DFT results

GGA-PBEsol run on Au4SbPBi2 in I-4 finished: ΔHf = 0.11 eV/atom
HSE run on hexagonal Pd5In in P-6m2 finished: mean atomic volume = 16.1 Å3/atom
r²SCAN run on rhombohedral La2FeZnO6 in R-3 (remark: doubtful) finished: lowest zone-center optical phonon frequency (negative if imaginary) = -54.83 cm-1
MS-PBEl run on rhombohedral SrBi2Sc2O7 in R32 finished: ΔHf = -2.27 eV/atom
r²SCAN run on rhombohedral RbMgN3O6 in R3 (remark: doubtful) finished: harmonic average of the effective mass of holes over crystal directions = 3.695 m₀
WC run on trigonal Ag2CuAl9 in P-3m1 (remark: doubtful) finished: near-Fermi-level density of states (DOS, window half-width ≈ 0.4 eV) = 0.321 states/eV per atom
r²SCAN run on triclinic InFeCl6 in P-1 finished: highest Γ-point phonon frequency of the simulation cell = 315.7 cm-1
r²SCAN run on hexagonal HfAuZn in P-6m2 finished: basal-plane ρλ = 16.80 10⁻¹⁶ Ω m², bulk resistivity × MFP, c direction = 5.201 10⁻¹⁶ Ω m²
AM05 run on monoclinic Hg3ZnTe4 in Pm (remark: doubtful: it includes the strain energy of another functional's geometry) finished: ΔHf = -0.22 eV/atom
HSE run on tetragonal AgGa3As2Se2 in P-4m2, +2.4% biaxial strain in the (110) plane finished: calculated minimum direct band gap = 0.740 eV, strain energy per atom = 7.253 meV atom⁻¹, direction-averaged in-plane stress σip (positive for tension) = 1.962 GPa
HSE run on orthorhombic CuGeO3 in Pmma (remark: not the ground state) finished: net spin moment = 0.20 μ_B/atom
GGA-PBEsol run on tetragonal Ag2ZnPbS4 in I-4 finished: lowest zone-center optical phonon frequency (negative if imaginary) = 33.92 cm-1
MACE-MPA-0 (machine-learned potential) run on hexagonal CsLaO2 in P6_3/mmc (remark: without LO-TO splitting) finished: top zone-centre optical mode = 410 cm-1
GGA-PBEsol run on tetragonal NbTi2InB in P4/mmm finished: bulk modulus = 148 GPa
r2SCAN+SOC run on orthorhombic Ca2IrRhN2 in Pmmm finished: ΔHf = -0.73 eV/atom
r²SCAN run on pyrochlore Sc2Si2O7 in Fd-3m finished: unit-cell edge length a = 9.286 angstrom, crystallographic density Dx = 4.281 g/cm³, avg. NN distance rNN = 1.842 angstrom, minimum first-shell coordination distance d_min of O = 1.779 angstrom, longest center-to-vertex distance in the O coordination polyhedron = 2.011 angstrom [measured: a = 9.287 Å (powder, X-ray diffraction), density 4.28 g/cm³ (pyrochlore)]
GGA-PBEsol run on triclinic RbLi2BiBr3Cl3 in P1, +1% biaxial strain in the (100) plane finished: lowest zone-center optical phonon frequency (negative if imaginary) = 36.76 cm-1, average ε∞ = 3.140, orientationally averaged refractive index in the long-wavelength limit = 1.772
optB88-vdW run on NaHS in P21/m finished: mean atomic volume = 17.1 Å3/atom
HSE run on orthorhombic K2Na2TiTe4 in C222, +2% biaxial strain in the (100) plane finished: mean atomic volume = 43.3 Å3/atom
r²SCAN run on NbTa2MoB4 in Amm2 finished: λep = 0.377, average distance an electron travels between collisions at 300 K = 8.880 nm
r²SCAN run on Y5InN6 in P2/m, +2.4% biaxial strain in the (010) plane finished: lowest zone-center optical phonon frequency (negative if imaginary) = 58.37 cm-1
r²SCAN run on tetragonal Pt2AgAu5 in I4/mmm, -1% uniaxial strain along [110] finished: unit-cell edge length a = 5.772 angstrom, c = 8.090 angstrom, crystallographic density Dx = 18.28 g/cm³, avg. NN distance rNN = 2.863 angstrom, minimum first-shell coordination distance d_min of Ag = 2.863 angstrom, longest center-to-vertex distance in the Ag coordination polyhedron = 2.886 angstrom
r²SCAN run on MnPd2In in Fm-3m, at 2.5 GPa finished: unit-cell edge length a = 6.339 angstrom, crystallographic density Dx = 9.977 g/cm³, avg. NN distance rNN = 2.745 angstrom, minimum first-shell coordination distance d_min of Pd = 2.745 angstrom, longest center-to-vertex distance in the Pd coordination polyhedron = 2.745 angstrom, ΔV/V = -1.748 % [measured: MnPd2In (L2_1, Fm-3m) at ambient pressure: a = 6.373 Å]
r2SCAN+SOC run on tetragonal Tl4SbAsBi2 in I-4 finished: near-Fermi-level density of states (DOS, window half-width ≈ 0.2 eV) = 0.145 states/eV per atom